Zn4AgLa2Ge3 in C222, In(Ge) (4-fold site), 1 in 9 | r²SCAN | lattice constant a 6.120 Å | lattice constant b 6.118 Å | lattice constant c 10.67 Å | mean distance from the doped site to its 4 nearest neighbours 2.668 Å | change in volume per atom 1.151 %
YCu2Si2 in I4/mmm | LDA | density of states within about 0.2 eV of the Fermi level 0.240 states/eV per atom
Pd3Co3Fe in Imm2, (1 0 0) surface, 4.0 Å film | r²SCAN | density of states within about 0.2 eV of the Fermi level 0.676 states/eV per atom | spin polarisation near the Fermi level -60.36 % | largest spin moment on one atom 3.218 μB
Pt3Te8 in R-3, (0001) surface, 7.2 Å film | LDA | work function 4.90 eV
Al2CuCo in Fm-3m, Ni(Cu), 1 in 8 | SevenNet-l3i5 (machine-learned potential) | substitution energy -0.85 eV
MgCdHgTe3 in P-4m2 | DD-RSH-CAM | theoretical widest gap near the Fermi level 1.372 eV | theoretical gap between filled and empty levels 1.372 eV
TaMoCN in P-3m1, B substituting for C, 1 in 8 | r2SCAN-L | density of states within about 0.4 eV of the Fermi level 0.321 states/eV per atom
Mo5B2P in Fmmm | rev-vdW-DF2 | density of states within about 0.4 eV of the Fermi level 0.639 states/eV per atom
SrHgO2 in R-3m | HSE06 | volume 20.4 Å³/atom; vs experiment: SrHgO2 (P3221): volume 20.14 Å³/atom (diffraction)
Au5CuSn6 in P-31m | LDA | volume 21.5 Å³/atom
monoclinic ZnAs2, Mn(Zn) (site 1 of 2), 1 in 8 | r²SCAN | lattice constant a 9.303 Å | lattice constant b 7.733 Å | lattice constant c 8.022 Å | mean distance from the doped site to its 4 nearest neighbours 2.491 Å | change in volume per atom 0.938 %
Co7Si in Fm-3m, Al substituting for Si, 1 in 4 | PBEsol | lattice constant a 6.934 Å | mean distance from the doped site to its 12 nearest neighbours 2.484 Å | change in volume per atom 0.734 %
ordered Sc0.5In0.5N in P3m1, (11-20) surface, 3.6 Å film | HISS | ionization energy 5.47 eV
Sn2CuAs3 in Cc, (0 1 0) surface, 12.4 Å film | r²SCAN | mean distance to the nearest neighbour 2.442 Å | distance between the film's outermost nuclei 10.85 Å | shortest distance between two atoms 2.340 Å
Mg2GeO4 in Fd-3m, S substituting for O, 1 in 32 | HSE06 | theoretical widest gap near the Fermi level 3.855 eV | theoretical gap between filled and empty levels 3.855 eV; vs experiment: Mg2GeO4 (spinel, Fd-3m): optical gap 5.1 eV (film, spectroscopic ellipsometry)
Hf3Pd4Ge2Si2 in C2/m, neutral Pd vacancy, 33-atom cell, from the pure elements | MACE-MPA-0 (machine-learned potential) | defect formation energy 1.58 eV
UB2O6, Be substituting for B in a sheet, 1 in 6 | PBEsol | electron affinity 7.87 eV
Nb2CoAl3 in P63/mmc | HSE06 | theoretical band gap 0.00 eV
Y2GeSb in Cmcm, (0 0 1) surface, 4.1 Å film | PBEsol | ionization energy 3.48 eV
Sn4NiPd in P21/c, (0 1 0) surface, 13.9 Å film | r²SCAN | mean distance to the nearest neighbour 2.571 Å | distance between the film's outermost nuclei 12.60 Å | shortest distance between two atoms 2.471 Å
Pd3AuZn4 in P4/mmm, (110) surface, 4.1 Å film | r²SCAN (remark: doubtful) | work function 4.59 eV
AuRhNb in I4mm, (1 0 0) surface, 8.4 Å film | r²SCAN | mean distance to the nearest neighbour 2.590 Å | distance between the film's outermost nuclei 7.076 Å | shortest distance between two atoms 2.436 Å
ordered Ba0.25Ca0.75Al2 in R3m, neutral v(Al) (site 3 of 4), 48-atom cell, from the pure elements | r²SCAN | defect formation energy 1.22 eV
Bi3Hf2Cu in P-4m2, Sb(Bi) (8-fold site), 1 in 12 | LDA (remark: doubtful: it includes the strain energy of another functional's geometry) | substitution energy -0.68 eV